Calculated properties

KNa₃Ga₄Te₈ (P422) was studied in r2SCAN+rVV10, where its elastic shear modulus equals 14 GPa and its Young's modulus (Y) equals 35 GPa.

W₂Te₃Se (Pmn2₁) was studied in HSE06 hybrid DFT, where its computed VBM–CBM gap equals 0.00 eV.

Within r2SCAN+rVV10, PdTeSe (P3m1) is found to have a D_calc of 7.88 g/cm³, a decomposition energy (negative if stable) of -4 meV atom⁻¹, a cohesive energy E_c of 3.56 eV per atom and a total density of states (TDOS) at E_F of 0.43 per eV per atom.

Ta6Co16Si7 (Fm-3m) was studied in r2SCAN meta-GGA, where its formation energy from the elements equals -0.48 eV per atom.

Within the study of a defect in DD-RSH-CAM (with r2SCAN+rVV10's lattice and size correction), interstitial H in Na₂ZrSn₂O₇ (P1̄) is found to have an interstitial H donor level below the CBM (DD-RSH-CAM) of 1.06 eV, a DD-RSH-CAM acceptor transition level of the defect relative to the valence band maximum of 5.65 eV, a deepest defect level from the nearest band edge (DD-RSH-CAM) of 1.06 eV and a DD-RSH-CAM formation energy of H_i⁺ at the VBM referenced to H₂ gas of -4.28 eV.

Na₃Li₂Cu₅O₆F₂ (P2₁/m) was studied in r2SCAN meta-GGA (remark: the magnetic order is undecided), where its maximum local magnetic moment equals 0.60 μ_B, its magnetization equals 0.12 T, its unsigned degree of spin polarisation at E_F equals 80 % and its FM stabilisation energy against the most favourable competing order equals 0.0 meV per magnetic atom.

Within r2SCAN meta-GGA, Rb₃LaIrO₆ (R3̄c) is found to have a maximum local magnetic moment of 1.11 μ_B, a magnetization of 0.00 T and a FM stabilisation energy against the most favourable competing order of -11.8 meV per magnetic atom.

Os2GaAl3 (C2) was studied in r2SCAN+rVV10, where its volume equals 13.8 Å3/atom.

Within HSE06 hybrid DFT, Tl₂CaSe₂ (R3̄m) is found to have a computed VBM–CBM gap of 1.36 eV.

Within r2SCAN meta-GGA, LiTiCoGe (F-43m) is found to have a D_calc of 6.39 g/cm³ and a cohesive energy E_c of 4.22 eV per atom.

Within r2SCAN meta-GGA, the Ni₃Al₂(110) surface (I4/mmm) (remark: on (110), with the saddle 0.02 eV below the gas) is found to have a DFT-r2SCAN reaction barrier for H₂O dissociation starting from the free molecule and clean surface of 0.00 eV.

Within r2SCAN meta-GGA, YPt₅As (P4/mmm) is found to have a magnetic moment per atom of 0.00 Bohr magnetons per atom.

Within r2SCAN meta-GGA, Sr₃₂Se₃₁ (Pm3̄m) is found to have a volume of 31.3 Å3/atom.

Experimentally, SnSe2 (P-3m1) has a volume of 25.64 Å³/atom (diffraction). Within r2SCAN+rVV10, SnSe₂ (Fd3̄m) is found to have a volume of 26.6 Å3/atom.

Within the study of a defect (r2SCAN, against HSE06's band edges, with one trapped carrier's self-interaction removed), substitutional Ca on the Y site in K₂NaY₂(AsO₄)₃ (I4₁/acd) is found to have a defect formation energy for a midgap Fermi level, minimized over the allowed atomic chemical potentials of 0.54 eV.

Ni₃IrAs₃Se₅ (P1) was studied in r2SCAN meta-GGA, where its bulk modulus K equals 101 GPa.

Within r2SCAN meta-GGA, La₄AlN₃ (P6₃/mmc) (remark: the magnetic order is undecided) is found to have a magnetic moment per atom of 0.00 Bohr magnetons per atom.

Within r2SCAN meta-GGA, Sc6Nb3C8 (P-1) is found to have a magnetic moment per atom of 0.06 Bohr magnetons per atom.

Within r2SCAN+U, Ni₂Zr₇O₁₆ (I4₁/amd) is found to have a formation energy from the elements of -3.26 eV per atom.

KNaTiGeO₅ (Cmme) was studied in r2SCAN meta-GGA, where its computed VBM–CBM gap equals 3.67 eV.

Within HSE06 hybrid DFT, Cs2SrNi4Ge4 (I4/mmm) is found to have a computed VBM–CBM gap of 0.00 eV.

In the lab, Cu2GeS3 (Cc) shows a band gap of 1.59 eV (exciton photoluminescence). monoclinic Cu₂GeS₃ (Cc) was studied in HSE06 hybrid DFT, where its computed VBM–CBM gap equals 1.20 eV.

Ti₆Sn₂C (Fm3̄m) was studied in r2SCAN meta-GGA, where its bulk modulus K equals 141 GPa.

Within r2SCAN+U, Ba₂CmMoO₆ (P1̄) is found to have a D_calc of 7.67 g/cm³ and a decomposition energy (negative if stable) of -6 meV atom⁻¹.

As measured, Sr2CaMoO6 (P21/c) has a band gap of 2.7 eV (powder, diffuse reflectance). Within HSE06 hybrid DFT, double perovskite Sr₂CaMoO₆ is found to have a computed VBM–CBM gap of 3.79 eV.

Within r2SCAN+rVV10, La₃Bi₅O₈I₈ (Cmm2) is found to have a D_calc of 7.14 g/cm³, a decomposition energy (negative if stable) of 2 meV atom⁻¹ and a cohesive energy E_c of 4.34 eV per atom.

Sr₂Nb₂O₇ (Fd3̄m) was studied in r2SCAN meta-GGA, where its magnetic moment per atom equals 0.00 Bohr magnetons per atom.

CsCl-type ScRh was studied in r2SCAN meta-GGA, where its current spin polarization P (majority minus minority) equals 0.00 %, its min. plasma freq. over all directions equals 4.55 eV, its ω_p (maximum over directions) equals 4.55 eV, its ρλ product equals 17.4 10⁻¹⁶ Ω m², its ρλ along the best axis equals 17.4 10⁻¹⁶ Ω m² and its resistivity–mean free path product along the least favorable axis equals 17.4 10⁻¹⁶ Ω m².

Within HSE06 hybrid DFT, CsNi₂SiO₃(AsO₄) (R3̄) is found to have a formation energy from the elements of -1.82 eV per atom.

Within r2SCAN+rVV10, MgHg3Se4 (P-43m) is found to have a formation energy from the elements of -0.52 eV per atom.

Within r2SCAN meta-GGA, the CoGa₂Al(131) surface (Cmcm) is found to have a surface energy σ of 1.33 J m-2.

Within r2SCAN meta-GGA, ScCo7Ga16 (C2/m) is found to have an elastic shear modulus of 54 GPa and a Young's modulus (Y) of 139 GPa.